Simulation summary

When BaSrCaLaTe4 in P2/m, No. 10 is calculated with PBEsol, the average volume per atom is 34.9 Å³ per atom. We ran r2SCAN+D3(BJ) on C4H10N2O4 in P2_12_12_1, No. 19 (at 2 GPa) and found that its average volume per atom is 7.3 Å³ per atom. Experimentally, C4H10N2O4 (P212121) at ambient pressure has a volume of 8.11 Å³/atom (diffraction). We ran PBEsol on Ta5V4Co in P4/mmm, No. 123 and found that its average volume per atom is 15.0 Å³ per atom. We ran SevenNet-0 (machine-learned potential) on MgZnSn2As4 in Ama2, No. 40 and found that its average volume per atom is 27.6 Å³ per atom. When Ru3PtPdNi7 in Fmmm, No. 69 is calculated with PET-OMat-S (machine-learned potential), the average volume per atom is 12.4 Å³ per atom. When Cd2Zn3STe4 in R3m, No. 160 is calculated with Stillinger-Weber (force field), the average volume per atom is 28.4 Å³ per atom. When Sr2HfTiSe6 in P4mm, No. 99 is calculated with r2SCAN, the average volume per atom is 26.9 Å³ per atom. When CoFeAl in I4mm is calculated with PBEsol, the average volume per atom is 11.4 Å³ per atom. We ran PET-MAD-S 1.6 (machine-learned potential) on Li6MoO6 in R-3 and found that its average volume per atom is 9.3 Å³ per atom. We ran OFR2 on Cu3In2Sb in P4/mmm, No. 123 and found that its average volume per atom is 17.4 Å³ per atom. We ran PBEsol on Co4Cu5 in I4/mmm, No. 139 and found that its average volume per atom is 10.9 Å³ per atom. We ran r2SCAN on LaAgTiO4 in P4/nmm, No. 129 (at 9 GPa) and found that its average volume per atom is 12.6 Å³ per atom. As measured, LaAgTiO4 (P4/nmm) at ambient pressure has a volume of 13.31 Å³/atom (diffraction). We ran PET-MAD-S 1.6 (machine-learned potential) on SrMg2Au2Sn2 in R-3m and found that its average volume per atom is 23.8 Å³ per atom. When Ti2N2BrI in Pmm2 is calculated with r2SCAN+D3(BJ), the average volume per atom is 19.5 Å³ per atom. When Cr4Zn2CP in P-3m1, No. 164 is calculated with r2SCAN (remark: doubtful: it relaxed to a cell whose proportions differ from the given one's by over 8%), the average volume per atom is 13.0 Å³ per atom. When CO2 in P4_2/mnm, No. 136 (at 8 GPa) is calculated with PET-MAD-S 1.6+D3(BJ) (machine-learned potential), the average volume per atom is 10.3 Å³ per atom. When CO2 (Pa-3) at ambient pressure is measured, the volume is 14.82 Å³/atom (150 K, diffraction).